DFT results

1. Pb3S2Te (C2/c): HSE06 V/N 29 Å^3/atom
2. Sr3Fe3Si2NbO14 (P321), ++− spin pattern: PBEsol (remark: doubtful: differences from other cells or methods may come from unequal k-meshes, smearings or other settings) largest on-site spin moment 3.520 μB; vs experiment: Sr3Fe3Si2NbO14 (P321): ordered moment 3.87 μB (for Fe, 1.8 K, neutron powder diffraction)
3. Rb2TeCl4Br2 (I4/mmm): PBEsol conduction-band effective mass 0.48 m₀
4. CuHg2GaSe4 (Cm), in the unit cell of CuHg2InSe4: r2SCAN computed VBM–CBM gap 0.0 eV
5. ramsdellite TiO2 (Pnma), +3% uniaxial strain along [010], other dimensions held: HSE06 computed VBM–CBM gap 4.0 eV; vs experiment: unstrained TiO2 (phase not stated): band gap 3.03 eV (0 K)
6. 6H-SiC (P63mc), initially P63mc: r2SCAN V/N 10 Å^3/atom; vs experiment: volume 10.36 Å³/atom (6-layer polytype, diffraction)
7. Ti2Cd3 (Fdd2): r2SCAN DOS within ~0.2 eV of E_F 0.649 states/eV per atom, spin polarization near the Fermi level -7.69 %, largest on-site spin moment 1.050 μB
8. CdPb2Br6 (R-3m): rVV10 V/N 33 Å^3/atom
9. Mg2ZnSe2Te (I-4m2): evGW@r²SCAN computed minimum direct band gap 3.478 eV
10. Ag9Al5Si (R3): PBEsol V/N 17 Å^3/atom
11. Sr2SnO4 (P21/c): M08-SO computed VBM–CBM gap 6.7 eV; vs experiment: Sr2SnO4 (Cmce): optical gap 4.6 eV (roughly, at an unstated temperature, by optical absorption)
12. Al4SnSiTe2 (I-4): mBEEF computed minimum direct band gap 1.451 eV
13. Cd3Hg2ZnTe6 (Cm), (001) biaxial strain, ε = -3%: PBEsol strain energy per atom 13.75 meV/atom, average of the two in-plane principal stresses (tension taken as positive) -2.145 GPa
14. AuRhSe2 (P63/mmc): SevenNet-0 (machine-learned potential) (remark: without LO-TO splitting) highest phonon wavenumber at q = 0 (without LO–TO splitting) 231 cm-1
15. Al (Fm-3m), +2.25% shear strain between [001] and [110]: HISS DOS within ~0.2 eV of E_F 0.326 states/eV per atom, average band velocity magnitude at E_F 16.59 10⁵ m/s
16. Mg2Ag3PdAl4 (P1): PET-MAD-S 1.6 (machine-learned potential) (remark: doubtful) V/N 17 Å^3/atom
17. Ag5BiO5 (C2/m), +0.8% biaxial strain in the (001) plane: r2SCAN computed VBM–CBM gap 0.0 eV
18. TaCo6Ti5 (Cmmm): PBEsol+DMFT maximum dynamically screened moment of a d shell in the paramagnetic state 0.554 μB, largest equal-time local magnetic moment of any d shell 1.624 μB, mass enhancement factor 1.758
19. YCoGe2 (Cmcm): PBEsol θ_D from the mean sound velocity 315.5 K
20. Hg2Mg3SSe4 (R3m), uniaxial strain ε = +1.6% along [0001]: PBEsol strain energy per atom 1.205 meV/atom, σ_uniaxial (tensile > 0) 0.940 GPa
21. AgLiIn2Te4 (I-4): HSE06 (remark: doubtful: it includes the strain energy of another functional's geometry) formation energy -0.6 eV/atom
22. Ti4NiAg (P4/mmm), (110) biaxial strain, ε = -2%: HSE06 computed VBM–CBM gap 0.0 eV
23. C2As2F12N2Te4 (P21/c), P = 4 GPa: rVV10 V/N 16 Å^3/atom
24. Nb2SC MAX phase: WC DOS within ~0.2 eV of E_F 0.450 states/eV per atom